CaLaP4Ru4 (Cmmm, No. 65) / r²SCAN-L / average volume per atom: 17.4 A^3/atom
CoMo3Rh2 (P-6m2, No. 187) / PBEsol / average volume per atom: 13.8 A^3/atom
Ba2NbO4 (I4/mmm, No. 139) / MACE-MPA-0 (machine-learned potential) / average volume per atom: 17.0 A^3/atom
CuLiSc4 (Cmmm, No. 65) / r²SCAN / average volume per atom: 20.6 A^3/atom
germanium tetrafluoride (I-43m, No. 217), at 6 GPa / PBEsol+D3(BJ) / average volume per atom: 12.2 A^3/atom
MgPb3SnTe5 (R3m, No. 160) / BEEF-vdW / average volume per atom: 34.1 A^3/atom
AgBa2P (R-3m, No. 166) / PET-OMAD-S (machine-learned potential) / average volume per atom: 36.8 A^3/atom
silver aluminum sulfide (Pna21, No. 33) / PBEsol / average volume per atom: 20.7 A^3/atom; vs lab value: AgAlS2 (P3m1): volume = 18.14 Å³/atom (diffraction)